{"compound": "C6H14N2Te10", "space_group": "P-1", "system": "-2.4% uniaxial strain along [100], other dimensions held", "method": "HISS+SOC", "calculated band gap [eV]": 1.4}
{"compound": "lithium gold fluoride (Li3AuF6)", "space_group": "R3", "method": "HSE06 hybrid DFT", "remark": "doubtful: a missing or small moment may come from starting with too little spin, or none", "calculated band gap [eV]": 0.0}
{"compound": "C4HfSiZr2", "space_group": "P3m1", "system": "at 5 GPa", "method": "TASK", "calculated band gap [eV]": 1.3}
{"compound": "La2Pd4GaAl3 intermetallic", "space_group": "P-4m2", "method": "HSE06 hybrid DFT", "calculated band gap [eV]": 0.0}
{"compound": "TiPd2Ag4 intermetallic", "space_group": "C2/m", "system": "at 5 GPa", "method": "DFT (PBEsol)", "calculated band gap [eV]": 0.0}
{"compound": "ScTiHf2Pd12 intermetallic", "space_group": "I4/mmm", "system": "-0.5% uniaxial strain along [100]", "method": "HSE06 hybrid DFT", "calculated band gap [eV]": 0.0}
{"compound": "lithium lutetium sulfide (LiLuS2)", "space_group": "R-3m", "system": "-4.5% biaxial strain in the (0001) plane, other dimensions held", "method": "HSE06 hybrid DFT", "calculated band gap [eV]": 2.5}
{"compound": "DyPo", "space_group": "R-3m", "method": "SCAN+rVV10", "calculated band gap [eV]": 0.0}
{"compound": "face-centered cubic argon", "method": "DFT-LDA", "calculated band gap [eV]": 8.1, "experiment": "band gap = 14.16 eV (solid)"}
{"compound": "Li3MgV2Pd18 intermetallic", "space_group": "I4mm", "method": "r²SCAN+rVV10", "calculated band gap [eV]": 0.0}
{"compound": "Co2Pt2Ni3 intermetallic", "space_group": "Cmmm", "method": "PBEsol+DMFT", "calculated band gap [eV]": 0.0}
{"compound": "BaFeO6Se", "space_group": "C2", "system": "spins parallel", "method": "GW (G0W0@r²SCAN)", "remark": "doubtful", "calculated band gap [eV]": 1.9}
{"compound": "Zr2Ir2Al3Ga intermetallic", "space_group": "Cm", "system": "+1% biaxial strain in the (010) plane", "method": "DFT (PBEsol)", "calculated band gap [eV]": 0.0}
{"compound": "Cl4H2Sn2", "space_group": "P21/c", "method": "r²SCAN+rVV10", "calculated band gap [eV]": 3.7}
{"compound": "calcium ruthenium silver oxide (Ca2RuAg3O6)", "space_group": "C2/m", "method": "HSE06 hybrid DFT", "calculated band gap [eV]": 1.5}
{"compound": "nickel diphosphide (NiP2)", "space_group": "Pa-3", "system": "on the lattice of PtP2", "method": "rSCAN", "calculated band gap [eV]": 0.0, "experiment": "unstrained NiP2 (monoclinic, C2/c): band gap = 0.5 eV (polycrystal, thermal gap, extrapolated to 0 K, resistivity versus temperature)"}
{"compound": "titanium tin platinum selenide (TiSnPtSe6)", "space_group": "R3", "method": "PBEsol+DMFT", "calculated band gap [eV]": 0.2}
{"compound": "lead cadmium tin sulfide (Pb2CdSn3S6)", "space_group": "C2/m", "system": "-3% uniaxial strain along [100]", "method": "GAM", "calculated band gap [eV]": 0.4}
{"compound": "ordered InSe0.5S0.5", "space_group": "P-6m2", "system": "+1% biaxial strain in the (0001) plane", "method": "GW (G0W0@PBE)", "calculated band gap [eV]": 1.0}
{"compound": "ruthenium tetroxide (RuO4)", "space_group": "C2/c", "system": "+1% biaxial strain in the (001) plane", "method": "r²SCAN+rVV10", "calculated band gap [eV]": 2.6}
{"compound": "krypton (Kr)", "space_group": "Fm-3m", "method": "HSE06+D3", "calculated band gap [eV]": 8.7, "experiment": "Kr (solid, Fm-3m): band gap = 11.61 eV"}
{"compound": "NbSSe", "space_group": "R-3m", "method": "SCAN", "calculated band gap [eV]": 0.0}
{"compound": "Zr2IrRu3", "space_group": "R-3m", "system": "+0.75% biaxial strain in the (0001) plane", "method": "HSE06 hybrid DFT", "calculated band gap [eV]": 0.0}
{"compound": "orthorhombic barium titanate", "method": "DFT (PBEsol)", "calculated band gap [eV]": 2.1, "experiment": "BaTiO3 (P4mm): band gap = 3.2 eV"}